Simulation summary

Calculations on Si<sub>5</sub>Ge<sub>3</sub>C<sub>2</sub> (Cm) (at p = 12 GPa) with PET-MAD-S 1.6 (machine-learned potential) yield a volume of 15.0 Å³ per atom.
Calculations on CaZnBiSb (I4/mmm) (in the SrZnBiSb lattice) with PET-OMat-S (machine-learned potential) yield an elastic constant C44 of 6.41 GPa, a Poisson's ratio (Hill average) of 0.305, a longitudinal speed of sound in a polycrystal of 2.159 km/s, a transverse speed of sound in a polycrystal of 1.144 km/s and an elastic Debye temperature of 123.6 K.
Calculations on SrCuSeF (P4/nmm) with PBEsol yield a median energy of the optical transitions of 5.119 eV.
Calculations on Ag<sub>2</sub>InGaO<sub>4</sub> (P-3m1) with HSE06 yield an onset of strong absorption (10 per μm) of 4.278 eV, a reflectance at 589 nm of 14.66 %, a refractive index at 589 nm of 2.241, an extinction coefficient at 589 nm of 0.000, a refractive index at 193 nm of 1.624 and an extinction coefficient at 193 nm of 1.371.
Calculations on GaAl3BN5 (R3m) with HSE06+BSE yield a binding energy of the lowest direct exciton of 0.399 eV, an energy of the lowest bright exciton of 4.029 eV and a refractive index at 589 nm with excitons of 2.181.
With OFR2, we obtain for IrCo (I41/amd) a density of states within about 0.2 eV of the Fermi level of 1.181 states/eV per atom, a mean Fermi velocity of 3.814 10⁵ m/s, a spin polarisation near the Fermi level of -14.00 % and a largest spin moment on one atom of 1.005 μB.
Calculations on PtTi (P2<sub>1</sub>3) with RPA@r²SCAN (remark: doubtful: it includes the strain energy of another functional's geometry) yield an energy of formation of -0.81 eV per atom.
Calculations on CO2 (P42/mnm) (at 0.5 GPa) with MGGAC yield a mean electron mass of 0.70 electron masses.
Experimentally, AlSb (F-43m) has a volume of 28.86 Å³/atom (diffraction). With r²SCAN-L, we obtain for AlSb (Cmcm) (remark: doubtful: it relaxed to a cell whose proportions differ from the given one's by over 8%) a volume of 24.8 Å³ per atom.
Calculations on Nb<sub>2</sub>W<sub>2</sub>CN<sub>2</sub> (C2) (Imm2 ordering) with PBEsol yield a density of states within about 0.4 eV of the Fermi level of 0.377 states/eV per atom.
Calculations on Hf3C2Sb (P63/mmc) (-0.75% biaxial strain in the (0001) plane) with AM05 yield a density of states within about 0.4 eV of the Fermi level of 0.320 states/eV per atom.
With r2SCAN, we obtain for Mn<sub>2</sub>Rh<sub>3</sub>Sb (P-3m1) ((0001) plane strained biaxially by -1.5%) a density of states within about 0.2 eV of the Fermi level of 0.267 states/eV per atom, a spin polarisation near the Fermi level of 69.95 %, a largest spin moment on one atom of 4.000 μB, an energy relative to the unstrained cell of 7.917 meV/atom and a mean in-plane stress, positive in tension of -5.653 GPa.
When unstrained C7H5NO5 (P-1) is measured, the volume is 9.91 Å³/atom (120 K, diffraction). With HSE06+D3, we obtain for C7H5NO5 (P-1) (+0.75% biaxial strain in the (001) plane) a volume of 9.9 Å³ per atom.
Calculations on NiGe<sub>2</sub> (Cmce) (under +0.75% shear between [100] and [010]) with PBEsol yield a calculated band gap of 0.00 eV.
Calculations on Sn<sub>3</sub>Ge<sub>3</sub>Se<sub>5</sub>Te (P4mm) with SOGGA11 yield a volume of 24.0 Å³ per atom.
With LAK, we obtain for Cs2ScI5 (P4/mmm) (-1.5% uniaxial strain along [001]) a volume of 50.4 Å³ per atom.